Task: estimate the PET-MAD-S 1.6 (machine-learned potential) result for In<sub>2</sub>CS (space group R3m).
Answer: shear modulus (Hill average) 31.58 GPa, Young's modulus (Hill average) 82.80 GPa, elastic constant C11 142.2 GPa, elastic constant C12 51.73 GPa, elastic constant C13 36.10 GPa and elastic constant C33 127.3 GPa

Task: estimate the PBE result for InTe (space group Fm-3m) (remark: without LO-TO splitting).
Answer: highest zone-center phonon 78 cm⁻¹

Experiment gives unstrained BaTiO3 (Pm-3m) a volume of 12.89 Å³/atom (diffraction).
Q: What does MACE-MPA-0 (machine-learned potential) give for cubic BaTiO3 (space group Pm-3m) (-0.8% biaxial strain in the (001) plane)?
A: The volume is 13.0 Å³ per atom.

Q: What does GFN1-xTB (tight binding) give for SnSi<sub>5</sub> (space group P3m1) ((0001)-plane biaxial strain: -2.4%)?
A: The lowest optical phonon at the zone centre (negative if imaginary) is 47.93 cm⁻¹.